PET-MAD-S 1.6 (machine-learned potential) predicts that NbW2Mo3 (space group C2/m, #12) (remark: without LO-TO splitting) has a highest Γ-point phonon frequency of 232 cm⁻¹.
PET-OMAD-S (machine-learned potential) predicts that MgGePBi (space group R3m, #160) (remark: without LO-TO splitting) has a highest Γ-point phonon frequency of 393 cm⁻¹.
r²SCAN predicts that Al2PSb (space group R3m) (at 8 GPa) (remark: without LO-TO splitting) has a highest Γ-point phonon frequency of 472 cm⁻¹.
SevenNet-0 (machine-learned potential) predicts that NaLiTa2O6 (space group Amm2, #38) (remark: without LO-TO splitting) has a highest Γ-point phonon frequency of 869 cm⁻¹.
MACE-MPA-0 (machine-learned potential) gives Ta3NbS10 (space group P4mm, #99) (remark: without LO-TO splitting) a highest Γ-point phonon frequency of 490 cm⁻¹.
r²SCAN predicts that Ni2ZnGe (space group Fm-3m, #225) (at 3 GPa) (remark: without LO-TO splitting) has a highest Γ-point phonon frequency of 227 cm⁻¹.
PET-OMat-S+D3(BJ) (machine-learned potential) predicts that trigonal tellurium (space group P3_121, #152) (+1.5% (0001) biaxial strain) (remark: without LO-TO splitting) has a highest Γ-point phonon frequency of 127 cm⁻¹. As measured, unstrained Te (trigonal, P3121) has a highest zone-centre phonon of 140 cm⁻¹ (300 K, Raman scattering).
r2SCAN+D3(BJ) gives SnF2Br2 (space group Cmmm, #65) (+2.4% (010) biaxial strain) (remark: without LO-TO splitting) a highest Γ-point phonon frequency of 339 cm⁻¹.
GGA-PBEsol gives wurtzite magnesium telluride (space group P6_3mc, #186) (remark: without LO-TO splitting) a highest Γ-point phonon frequency of 261 cm⁻¹.
GGA-PBE predicts that D03 triiron silicide (remark: without LO-TO splitting) has a highest Γ-point phonon frequency of 331 cm⁻¹.
MACE-MPA-0 (machine-learned potential) predicts that CuAu-ordered InGaSb2 (uniaxial ε_[100] = +2.4%, ε_⊥ = 0) (remark: without LO-TO splitting) has a highest Γ-point phonon frequency of 188 cm⁻¹.
DFT-LDA predicts that alpha-elemental tin (space group Fd-3m, #227) (remark: without LO-TO splitting) has a highest Γ-point phonon frequency of 193 cm⁻¹. Measurements on Sn (alpha (diamond cubic), Fd-3m) find a highest zone-centre phonon of 196.7 cm⁻¹ (film, 300 K, Raman mapping).